Simulation summary

BiAgOSe (101) [P4/nmm], slab thickness = 11.0 Å; HSEsol+SOC; computed band gap 0.8 eV; vs observed: bulk BiAgOSe (P4/nmm): band gap = 0.95 eV (powder, diffuse reflectance)
MoTa (100) [P4/nmm], slab thickness = 4.8 Å; HSE06 hybrid DFT; computed band gap 0.0 eV